Simulation summary

formula & symmetry & system & theory & result & measured \\
\hline
SrPdZnGa₂ & I4̄m2 & - & r²SCAN+SOC & density of states within about 0.2 eV of the Fermi energy 0.451 states/eV per atom & - \\
CoIn2 & P4/mmm & - & DFT (PBEsol) & V/N 18.8 Å^3/atom & CoIn2 (Fddd): volume 18.46 Å³/atom (diffraction) \\
InGaSSe & R3m & - & HSEsol & computed band gap Eg 1.40 eV & - \\
Sc₃TiIr₄ & P4/mmm & - & PBEsol+DMFT & highest long-lived on-site d-electron moment in the paramagnetic (PM) phase 0.111 Bohr magnetons; max. instantaneous d moment 1.540 Bohr magnetons; effective mass enhancement 1.038 & - \\
K₂YO₆I & Fm3̄m & +3% biaxial strain parallel to (001), zero out-of-plane strain & DD-PBE0 & computed lowest direct band-gap energy E_dir 5.176 eV & - \\
Rb₄H₃Cl & Pm3̄m & - & r2SCAN meta-GGA & B0 14 GPa & - \\
CaBi₂HfO₆ & R3 & - & HSE06+BSE & ground-state direct-exciton binding energy 0.477 eV; energy of the lowest optically active exciton 4.024 eV; BSE refractive index at 589 nm 2.359 & - \\
BaLi₂SiTe₃Se & Cm & - & rev-vdW-DF2 & V/N 30.2 Å^3/atom & - \\